Q: What does PBEsol give for CsAu (Pm-3m)?
A: The Voigt-Reuss-Hill Poisson ratio ν_VRH is 0.271, the polycrystalline longitudinal sound velocity is 1.847 km/s, the vt (polycrystal) is 1.036 km/s and the Debye characteristic temperature from elastic data is 104.2 K.
When it is measured, the Debye temperature is 72 K (CsCl type, 4.2 K, from recoil-free fraction relative to metallic Au, at 1 bar, 197Au Mössbauer spectroscopy).

Q: What does PBEsol give for hcp La (P63/mmc)?
A: The density of electronic states g(E) within roughly 0.2 eV on either side of the Fermi level is 1.841 states/eV per atom, the ⟨vF⟩ is 3.557 10⁵ m/s, the Drude ħω_p (rms average over x, y and z) is 5.288 eV, the ωp (basal plane) is 5.106 eV, the Drude plasma frequency for light polarized along c is 5.635 eV and the direction-averaged ρλ is 8.336 10⁻¹⁶ Ω m².

Task: estimate the WC result for B2AsSb (R3m) (at 8 GPa).
Answer: hole conductivity effective mass (directional harmonic mean) 0.229 m_0

Q: What does PBE give for NaTl-type NaIn?
A: The density of electronic states g(E) within roughly 0.2 eV on either side of the Fermi level is 0.271 states/eV per atom and the ⟨vF⟩ is 7.368 10⁵ m/s.

Task: estimate the PET-OMAD-S (machine-learned potential) result for cubic Nb3Sn (+0.5% biaxial strain in the (001) plane).
Answer: average volume per atom 18 Å³ per atom
In experiments on unstrained Nb3Sn (Pm-3n), the volume is 18.64 Å³/atom (diffraction).

Task: estimate the PBEsol result for L12 Ni3Ge.
Answer: polycrystalline longitudinal sound velocity 6.085 km/s, vt (polycrystal) 3.233 km/s and Debye characteristic temperature from elastic data 484.3 K

Task: estimate the Tersoff (force field) result for zinc blende GaAs (F-43m) (at 4 GPa).
Answer: average volume per atom 22 Å³ per atom
When GaAs (F-43m) at ambient pressure is measured, the volume is 22.59 Å³/atom (diffraction).

Q: What does optB88-vdW give for YRu2Si2 (I4/mmm) (on the lattice of LaRu2Si2)?
A: The density of electronic states g(E) within roughly 0.2 eV on either side of the Fermi level is 0.510 states/eV per atom.

Task: estimate the MS2 result for TiNbH4 (P4/mmm).
Answer: average volume per atom 7 Å³ per atom

Q: What does MACE-MPA-0 (machine-learned potential) give for AlB2N2P (P3m1)?
A: The shear modulus (VRH average) is 74.24 GPa, the Young's modulus (Voigt–Reuss–Hill average) is 198.9 GPa, the elastic stiffness constant C11 is 275.4 GPa, the elastic stiffness constant C12 is 186.6 GPa, the elastic stiffness constant C13 is 124.5 GPa and the elastic stiffness constant C33 is 457.4 GPa.

Task: estimate the PET-OMAD-S (machine-learned potential) result for B3N2As (I-4m2).
Answer: ΔHf -0.3 eV/atom

Task: estimate the PBEsol result for Al2PSb (P-4m2).
Answer: lattice constant a 4.101 Å, c-axis lattice parameter 5.814 Å, mass density 3.510 g/cm3, mean nearest-neighbor separation 2.470 Å, d_min(P–first shell) 2.423 Å and longest P–neighbour distance in the first coordination sphere 2.423 Å